Simulation summary

crystal	space group	case	theory	remark	result	observed
CsLi2Sb	R-3m	-	AM05	-	E_form -0.5 eV atom⁻¹	-
cubic YGaF₆	Fm-3m, #225	-	r2SCAN+D3(BJ)-ATM	-	volume per atom 17 Å³/atom	-
orthorhombic Al₃InP₃Sb	Pmm2, #25	-	PET-OMat-S (machine-learned potential)	-	E_form -0.4 eV atom⁻¹	-
orthorhombic RhPt₅	Cmmm, #65	-	DFT-HSE06	-	E_form 0.0 eV atom⁻¹	-
tetragonal Ca₃AsIBr₂	P4/mmm, #123	-	optB88-vdW	-	E_form -2.0 eV atom⁻¹	-
monoclinic ScGaN₂	P2/m, #10	-	DFT-HSE06	-	E_form -1.0 eV atom⁻¹	-
monoclinic Lu₂HfO₅	C2/c, #15	-	DFT-PBEsol	without LO-TO splitting	maximum zone-center phonon frequency (no LO-TO splitting) 709 cm⁻¹	-
orthorhombic Cd₂HgZnSe₃S	Pmm2, #25	biaxially strained by +2.4% in the (001) plane	DFT-HSE06	-	lowest optical phonon frequency at Γ (imaginary shown as negative) 32.43 cm⁻¹	-
trigonal AlHfNbO₆	P-31c, #163	-	DFT-r2SCAN	-	hole effective mass (harmonic mean over directions) 0.988 mₑ	-
monoclinic HfZrSn₂S₈	Cm, #8	-	r2SCAN+D3(BJ)	-	volume per atom 23 Å³/atom	-
orthorhombic MgSb₂	Pna2₁, #33	-	optPBE-vdW	-	volume per atom 37 Å³/atom	-
Cs2PtSSe	Imm2	-	DFT-HSE06	-	volume per atom 31 Å³/atom	-
In2AlGaS4	Cm	-0.5% biaxial strain in the (010) plane	DFT-r2SCAN	-	static relative permittivity 26	-
tetragonal ZrInSe	P4/nmm, #129	-	DFT-r2SCAN	-	ρ0λ along c 106.0 10⁻¹⁶ Ω m²	-
SbSBr	P3m1	-	rev-vdW-DF2	without LO-TO splitting	maximum zone-center phonon frequency (no LO-TO splitting) 270 cm⁻¹	-
monoclinic Hf₃TiS₈	C2/m, #12	-	DD-RSH-CAM	-	calculated minimum vertical band gap 0.912 eV	-
triclinic GePb₂Si₂C₄Sn	P1, #1	-	DFT-PBEsol	without LO-TO splitting	maximum zone-center phonon frequency (no LO-TO splitting) 732 cm⁻¹	-
Cd3ZnTe3S	Pmm2	-	DFT-PBEsol	-	lowest optical phonon frequency at Γ (imaginary shown as negative) 29.68 cm⁻¹	-
Ba2ZnWO6	I4/mmm	on the lattice of Sr2ZnWO6	DFT-PBEsol	-	static relative permittivity 24	unstrained Ba2ZnWO6 (Fm-3m): static permittivity = 28.1 (ceramic, at 8 GHz, sintered at 1340 C)
monoclinic CsHBrI	Pm, #6	-	DFT (LDA)	without LO-TO splitting	maximum zone-center phonon frequency (no LO-TO splitting) 873 cm⁻¹	-
cubic Zr₂MoRu	Fm-3m, #225	-	DFT-r2SCAN	-	mean density of states in a window of roughly ±0.2 eV centred on EF 1.053 states/eV per atom; average band velocity magnitude at EF 4.573 10⁵ m/s; Drude plasma energy ħω_p averaged over directions 6.829 eV; direction-averaged ρλ 6.508 10⁻¹⁶ Ω m²	-
rock-salt SrO	Fm-3m	+1.6% biaxial strain in the (001) plane, other dimensions held	r2SCAN+D3(BJ)-ATM	-	static relative permittivity 19	unstrained SrO (Fm-3m): static permittivity = 13
hexagonal AgGeSb	P6₃mc, #186	-	DFT-r2SCAN	-	volume per atom 24 Å³/atom	-
tetragonal Fe₈Co₂AlSn	I4/mmm, #139	-	DFT-r2SCAN	-	lowest optical phonon frequency at Γ (imaginary shown as negative) 90.64 cm⁻¹	-
hexagonal LaCuO₂	P6₃/mmc, #194	biaxially strained by +1% in the (0001) plane	PET-MAD-S 1.6 (machine-learned potential)	-	average lattice thermal conductivity at 300 K 11.63 W m-1 K-1; lattice thermal conductivity perpendicular to the c axis at 300 K 10.29 W m-1 K-1; c-axis lattice thermal conductivity at 300 K 14.31 W m-1 K-1; average lattice thermal conductivity of the isotopically pure crystal at 300 K 11.67 W m-1 K-1	-
orthorhombic BeCdSn₂Sb₂As₂	Fmm2, #42	-	DFT-r2SCAN	-	calculated energy gap 0.0 eV	-
BeCd4S2Se3	Imm2	-	DFT-r2SCAN	-	density ρ 5.081 g cm⁻³; nearest-neighbor distance averaged over all atoms 2.489 Å; lattice constant a 4.049 Å; b-axis length 4.087 Å; lattice constant c 30.00 Å; average Be-site bond length (4 nearest neighbors) 2.294 Å	-
cubic YTiAl₄	F-43m, #216	in the unit cell of YScAl₄	HISS	-	mean density of states in a window of roughly ±0.2 eV centred on EF 0.356 states/eV per atom	-
SrPbSeO6	P312	on the lattice of SrPbTeO6	DFT-HSE06	-	calculated minimum vertical band gap 2.620 eV	-
orthorhombic Ga₅PSb₄	Imm2, #44	-	DFT-HSE06	-	calculated energy gap 0.7 eV	-
Y3O4Br	P4/mmm	-	DFT-r2SCAN	-	density ρ 4.950 g cm⁻³; nearest-neighbor distance averaged over all atoms 2.357 Å; lattice constant a 3.906 Å; lattice constant c 9.030 Å; average distance from the Y site to the atoms in its nearest-neighbour shell 2.271 Å	-
MgO (magnesium oxide)	-	-	AFQMC	-	volume per atom 9 Å³/atom	volume = 9.35 Å³/atom (300 K, diffraction)